Rb3CrNb4(PO4)8 [P1]
functional: HSE06
volume: 16 Å³/atom

intermetallic PrRh2Zn4 [P42/mnm]
functional: r²SCAN
volume: 17 Å³/atom

MnSn2I6 [P-31m]
functional: optB88-vdW
volume: 39 Å³/atom

MnNi6As (manganese nickel arsenide) [P4/mmm]
functional: r²SCAN
volume: 11 Å³/atom

NiCrTe4 (nickel chromium telluride) [P2/m]
functional: r2SCAN+rVV10
volume: 25 Å³/atom

ordered CaHf0.0625Zr0.9375O3 [P-1]
functional: r2SCAN0
volume: 13 Å³/atom

AuInSe2 (gold indium selenide) [C2/m]
functional: r2SCAN+rVV10
volume: 27 Å³/atom

La2Ni2Si [Immm]
functional: r²SCAN
volume: 20 Å³/atom

intermetallic LuCo4In [F-43m]
functional: r²SCAN
volume: 14 Å³/atom

Tl2CdCl8 (thallium cadmium chloride) [C2/m]
functional: r2SCAN+rVV10
volume: 27 Å³/atom

Ti4SnSb (titanium tin antimonide) [I4mm]
functional: r²SCAN
volume: 19 Å³/atom

La2Ti2O7 (lanthanum titanium oxide) [P21]
functional: r²SCAN
volume: 13 Å³/atom
observed: volume 12.65 Å³/atom (diffraction)

Y2RhGe (yttrium rhodium germanide) [P21/m]
functional: r²SCAN
volume: 22 Å³/atom

ZnIn2SnO6 (zinc indium tin oxide) [R3]
functional: HSE06
volume: 12 Å³/atom

intermetallic Nb3Mo3Al2 [R32]
functional: r²SCAN
volume: 16 Å³/atom

ZrCrSi [Pnma]
functional: r²SCAN
volume: 16 Å³/atom

RbLiPbF6 (rubidium lithium lead fluoride) [P-31c]
functional: r2SCAN+rVV10
volume: 17 Å³/atom

L12 ZrRh3 [Pm-3m], no spin
functional: r²SCAN
volume: 15 Å³/atom
observed: ZrRh3 (Pm-3m): volume 15.14 Å³/atom (diffraction)

Ba2GdNbO6 double perovskite [I4/m]
functional: r²SCAN
volume: 15 Å³/atom
observed: volume 15.33 Å³/atom (diffraction)

Nb5Se2 (niobium selenide) [I4/mmm]
functional: r2SCAN+rVV10
volume: 19 Å³/atom

A15 Nb, no spin
functional: r2SCAN+rVV10
volume: 18 Å³/atom
observed: Nb (Im-3m): volume 18.07 Å³/atom (diffraction)

La2SnO (lanthanum tin oxide) [P4/nmm]
functional: r2SCAN+rVV10
volume: 26 Å³/atom

Ag2 Ge1 Te4 Tl2 [Ibam]
functional: r2SCAN+rVV10
volume: 31 Å³/atom

ordered Cs2HgI0.875Br3Cl0.125 [Cm]
functional: HSEsol
volume: 42 Å³/atom

CaZrSb (calcium zirconium antimonide) [P4/nmm]
functional: r²SCAN
volume: 27 Å³/atom

Nb3P [P42/n]
functional: r²SCAN
volume: 16 Å³/atom

CsAlO2 (cesium aluminum oxide) [Fd-3m]
functional: r²SCAN
volume: 17 Å³/atom
observed: volume 16.60 Å³/atom (diffraction)

ordered Ba0.5Ca0.5S [P4/mmm]
functional: r²SCAN
volume: 29 Å³/atom

ordered CaHf0.75Ti0.25O3 [I4mm]
functional: r2SCAN+rVV10
volume: 13 Å³/atom

Al1 C1 O1 Sc1 [P63mc]
functional: r²SCAN
volume: 12 Å³/atom
observed: Al1 C1 O1 Sc1 (R-3m): volume 11.55 Å³/atom (293 K, diffraction)

Sc3Ga5O12 (scandium gallium oxide) [Ia-3d]
functional: HSE06
volume: 11 Å³/atom

Zr3Ti2Ge3 (zirconium titanium germanide) [P63/mcm]
functional: r²SCAN
volume: 18 Å³/atom